[DFT (PBEsol)] famatinite-type In0.75Ga0.25As, -1.5% uniaxial strain along [001]: energy relative to the unstrained cell = 0.943 meV/atom, uniaxial stress, positive in tension = -0.729 GPa
[PET-OMAD-S (machine-learned potential)] Ca2ZnNSb (P2_1/m, no. 11), -1% biaxial strain in the (100) plane: volume = 21.0 Å³ per atom
[PBE0] ordered HgS0.6Se0.4 (Cm, no. 8), +0.8% uniaxial strain along [010]: computed smallest direct gap = 0.640 eV
[PET-OMat-S (machine-learned potential)] PdPtIn3 (P2/m): bulk modulus = 90 GPa
[HSE06 hybrid DFT] Rb3ReO4 (Imm2, no. 44), on the lattice of Cs3ReO4: mean electron effective mass = 1.83 electron masses
[DFT (PBEsol)] Ag2PbVO4 (P-6m2, no. 187): density of states within about 0.2 eV of the Fermi level = 0.191 states/eV per atom, spin polarisation near the Fermi level = 98.35 %, largest spin moment on one atom = 1.118 μB
[TASK] AsOF (Cc, no. 9): mean electron effective mass = 1.02 electron masses
[DFT (PBEsol)] ZnV2O4 (I41/amd), at 6 GPa: lattice constant a = 5.796 Å, lattice constant c = 8.305 Å, density = 5.506 g/cm³, mean distance to the nearest neighbour = 1.931 Å, shortest distance from O to its first shell of neighbours = 1.911 Å, longest distance from O to its first shell of neighbours = 2.002 Å [experiment: ZnV2O4 (I41/amd) at ambient pressure: a = 5.953, c = 8.374 Å (1.8 K, neutron powder diffraction); ZnV2O4 (spinel, Fd-3m) at ambient pressure: density = 5.16 g/cm³ (X-ray density)]
[HSE06 hybrid DFT] Zn4SSe3 (Pmm2): volume = 22.3 Å³ per atom
[HSE03] NbW5Mo (Fmm2), -1% biaxial strain in the (010) plane: computed band gap = 0.00 eV
[rev-vdW-DF2] Hf2SnS5Te (P3m1): density of states within about 0.2 eV of the Fermi level = 0.153 states/eV per atom
[r2SCAN-L] TaCo2B4 (Immm): formation energy = -0.47 eV per atom